Computed values

MgAu2SiTe4 (I-42m, #121) by PBEsol => lowest q = 0 optical phonon frequency ν_opt (minus sign if imaginary) 11.47 1/cm
InYAl (P63/mmc, #194) by HSE06 => incompressibility 72 GPa
La3Te2S (C2/m) by BEEF-vdW => volume 31.5 Å³ per atom
Mg4Nb2O9 (P63/m, #176) by r2SCAN => volume 11.1 Å³ per atom [experiment: Mg4Nb2O9 (P-3c1): volume = 10.79 Å³/atom (diffraction)]